{"formula": "ScPd3", "sg": "Pm-3m", "case": "on the lattice of LaPd3", "xc": "PET-OMat-S (machine-learned potential)", "incompressibility [GPa]": 59}
{"formula": "Cd3SSe2", "sg": "I-4m2", "xc": "PW91", "calculated electronic band gap [eV]": 0.58}
{"formula": "SrCuN", "sg": "P63/mmc", "xc": "GGA-PBEsol", "elastic constant C44 [GPa]": 51.26, "Hill-averaged Poisson ratio": 0.278, "aggregate compressional wave velocity V_P [km s⁻¹]": 5.135, "transverse acoustic velocity v_T in polycrystalline form [km s⁻¹]": 2.847, "Debye temperature Θ_D from the average sound velocity [K]": 385.2}
{"formula": "Cs2SBrF6", "sg": "Fm-3m", "xc": "PET-MAD-S 1.6 (machine-learned potential)", "formation enthalpy [eV per atom]": -2.01}
{"formula": "Li2PtGa", "sg": "F-43m, no. 216", "xc": "optB88-vdW", "remark": "without LO-TO splitting", "highest optical phonon frequency at Γ [cm⁻¹]": 448}
{"formula": "LiNb2O5", "sg": "Cmcm, no. 63", "xc": "MACE-MPA-0 (machine-learned potential)", "lowest optical-branch frequency at the BZ center (negative for an imaginary mode) [cm⁻¹]": -174.8}
{"formula": "ordered Sc0.5Al0.5N", "sg": "R-3m, no. 166", "case": "(11-20) in-plane biaxial strain of +2%", "xc": "PW91", "cell volume per atom [Å³ per atom]": 10.3}
{"formula": "WMo2N3", "sg": "Cm, no. 8", "xc": "PET-OMAD-S (machine-learned potential)", "formation enthalpy [eV per atom]": -0.55}
{"formula": "cubic SrF2", "case": "(110) in-plane biaxial strain of +1%", "xc": "LDA", "calculated direct gap E_g,dir [eV]": 6.927}
{"formula": "K4PBr", "sg": "R-3m, no. 166", "xc": "r²SCAN", "cell volume per atom [Å³ per atom]": 40.5}
{"formula": "K4V5O12", "sg": "P-3m1", "xc": "PBE+U", "magnetic moment [μ_B/atom]": 0.24}
{"formula": "CdSnSi2O6", "sg": "C2/c, no. 15", "case": "(001) in-plane biaxial strain of -2.4%", "xc": "GGA-PBEsol", "cell volume per atom [Å³ per atom]": 12.4}
{"formula": "wurtzite GaAs", "expt.": "GaAs (F-43m): Poisson's ratio = 0.24, Knoop hardness = 750 kgf/mm² (50 g load), longitudinal speed of sound = 5.24 km/s, transverse speed of sound = 3.35 km/s (single crystal, 300 K, piezoelectrically active shear mode)", "xc": "GGA-PBEsol", "elastic constant C33 [GPa]": 155.1, "elastic constant C44 [GPa]": 34.44, "Hill-averaged Poisson ratio": 0.246, "H_V (empirical estimate) [GPa]": 6.451, "aggregate compressional wave velocity V_P [km s⁻¹]": 4.889, "transverse acoustic velocity v_T in polycrystalline form [km s⁻¹]": 2.839}
{"formula": "ordered InP0.5Sb0.5", "sg": "P4/mmm, no. 123", "xc": "LDA", "incompressibility [GPa]": 71}
{"formula": "rutile SnO2", "xc": "r²SCAN", "remark": "doubtful: it includes the strain energy of another functional's geometry", "ΔE relative to P6222 [meV/atom]": -496.6}
{"formula": "BaMoP2O8", "sg": "C2/m, no. 12", "expt.": "ordered moment = 1.42 μB (monoclinic yavapaiite-type, for Mo, 1.5 K, neutron powder diffraction)", "xc": "r²SCAN+rVV10", "remark": "doubtful: differences from other cells or methods may come from unequal k-meshes, smearings or other settings", "max. atomic spin moment m_s [μ_B]": 1.770}
{"formula": "ScGe2SbS5", "sg": "P3m1, no. 156", "xc": "LDA", "calculated electronic band gap [eV]": 0.74}
{"formula": "HfGeO4", "sg": "P-4m2", "case": "at 3 GPa", "expt.": "HfGeO4 (I41/a) at ambient pressure: volume = 10.34 Å³/atom (diffraction)", "xc": "GGA-PBE", "cell volume per atom [Å³ per atom]": 10.7}
{"formula": "CoPd5I2", "case": "sheet", "xc": "r²SCAN", "magnetic moment [μ_B/atom]": 0.46}
{"formula": "hcp Ag", "sg": "P63/mmc", "case": "-0.75% biaxial strain in the (11-20) plane", "xc": "r²SCAN", "remark": "doubtful: the k-mesh, or the interpolation on it, may be too coarse", "strain-induced change in total energy [meV/atom]": 0.972, "mean biaxial stress (tension positive) [GPa]": -1.189}
{"formula": "SrAgSeBr", "sg": "P4/nmm", "xc": "PET-MAD-S 1.6 (machine-learned potential)", "formation enthalpy [eV per atom]": -1.47}
{"formula": "Zn4STe2Se", "sg": "Pmm2, no. 25", "xc": "PBE+D3", "cell volume per atom [Å³ per atom]": 24.6}
{"formula": "CaZrRh2In10", "sg": "Pmmm, no. 47", "xc": "WC", "average DOS within approximately ±0.4 eV of the Fermi level [states/eV per atom]": 0.422}
{"formula": "GeSi5", "sg": "I-4m2, no. 119", "xc": "PET-OMAD-S (machine-learned potential)", "cell volume per atom [Å³ per atom]": 20.4}
{"formula": "ordered Ge0.75Si1.25C", "sg": "Pm, no. 6", "xc": "MS2", "cell volume per atom [Å³ per atom]": 13.4}
{"formula": "LaNi2VO7", "sg": "Pmmn, no. 59", "xc": "PBE+U", "formation enthalpy [eV per atom]": -1.94}
{"formula": "alpha-GaPO4", "sg": "P3121", "case": "+1.5% biaxial strain in the (0001) plane, other dimensions held", "expt.": "unstrained GaPO4 (P3121): band gap = 7.1 eV", "xc": "HSE06@PBE", "calculated electronic band gap [eV]": 6.22}
{"formula": "Mg2Pb3S4Se", "sg": "Imm2, no. 44", "xc": "HSE06@PBE", "calculated direct gap E_g,dir [eV]": 1.553}
{"formula": "KLaZr2O6", "sg": "Pmm2, no. 25", "xc": "GGA-PBEsol", "remark": "doubtful", "hole effective mass (harmonic mean over directions) [m0]": 2.077}
{"formula": "PtCu", "sg": "Amm2", "xc": "GGA-PBEsol", "average DOS within approximately ±0.2 eV of the Fermi level [states/eV per atom]": 0.816, "average band velocity magnitude at E_F [10⁵ m/s]": 4.540}
{"formula": "NaSrV2F11", "sg": "I4/m, no. 87", "xc": "PBE+U", "formation enthalpy [eV per atom]": -3.17}
{"formula": "YGa3", "sg": "Pm-3m, no. 221", "xc": "r²SCAN", "remark": "doubtful", "average band velocity magnitude at E_F [10⁵ m/s]": 8.005}